Simulation summary

| formula | symmetry | theory | result | observed |
|---|---|---|---|---|
| HgHCO2 | C2/m | HSE06+D3 | theoretical lowest direct bandgap 4.45 eV; crystallographic density Dx 5.32 g/cm^3; energy relative to competing phases 265 meV atom⁻¹ | - |
| BaGaSnH (barium gallium tin hydride) | P3m1 | HSE06 | theoretical lowest direct bandgap 0.88 eV | - |
| Ca₂CSb | I4/mmm | HSE06 | theoretical lowest direct bandgap 1.72 eV | - |
| LiAlTe2 | I-42d | HSE06 | theoretical lowest direct bandgap 3.09 eV | - |
| Cs₃AgO (cesium silver oxide) | P6₃/mmc | HSE06 | theoretical lowest direct bandgap 2.22 eV; crystallographic density Dx 3.93 g/cm^3; energy relative to competing phases 19 meV atom⁻¹ | - |
| ScOAt | Pmmn | HSE06 | theoretical lowest direct bandgap 2.67 eV | - |
| BaTi2SnO6 | R3m | HSE06 | theoretical lowest direct bandgap 2.77 eV | - |
| SrVO2(PO4) | C2 | r2SCAN | theoretical lowest direct bandgap 3.05 eV | - |
| In2GaAsTe3 | Pmm2 | HSE06 | theoretical lowest direct bandgap 0.39 eV; crystallographic density Dx 5.50 g/cm^3; energy relative to competing phases 42 meV atom⁻¹ | - |
| Tl₃(HPO₃)(OH) | R3 | HSE06 | theoretical lowest direct bandgap 3.34 eV | - |
| Ga₄As₃P | P4̄3m | HSE06 | theoretical lowest direct bandgap 1.76 eV | Ga4As3P (alloy, F-43m): band gap 1.72 eV (film, photoluminescence) |
| PbLaO2Cl | P21/m | HSE06 | theoretical lowest direct bandgap 4.41 eV | - |
| LiZrCl4 | P2/m | HSE06+D3 | theoretical lowest direct bandgap 1.50 eV; crystallographic density Dx 3.06 g/cm^3; energy relative to competing phases 24 meV atom⁻¹ | - |
| NbP₅O₁₅ | C2 | r2SCAN | theoretical lowest direct bandgap 3.30 eV | - |
| LiLuO2 | Pnma | r2SCAN | theoretical lowest direct bandgap 4.96 eV | - |
| Cs₃SrCl₅ (cesium strontium chloride) | Cm | PBEsol | theoretical lowest direct bandgap 4.59 eV | - |
| GeSiAs₂ | P6₃/mmc | HSE06 | theoretical lowest direct bandgap 1.34 eV | - |
| CN | Pnnm | HSE06 | theoretical lowest direct bandgap 6.07 eV | - |
| NaYSnF₆ (sodium yttrium tin fluoride) | P3 | r2SCAN | theoretical lowest direct bandgap 4.12 eV | - |
| lead chromate (PbCrO₄) | I4₁/amd | HSE06 | theoretical lowest direct bandgap 2.68 eV | PbCrO4 (monazite, monoclinic P21/n, P21/c): band gap 2.3 eV (optical absorption) |
| CsSbB₆O₁₂ | R3 | HSE06 | theoretical lowest direct bandgap 6.84 eV | - |
| Sr₂Mg₂CuP₃ (strontium magnesium copper phosphide) | P6₃/mmc | HSE06 | theoretical lowest direct bandgap 1.94 eV | - |
| lithium tungstate (Li₂WO₄) | P2₁/c | HSE06 | theoretical lowest direct bandgap 4.93 eV | - |
| alpha-Ca₃Al₂N₄ | - | HSE06 | theoretical lowest direct bandgap 3.50 eV | - |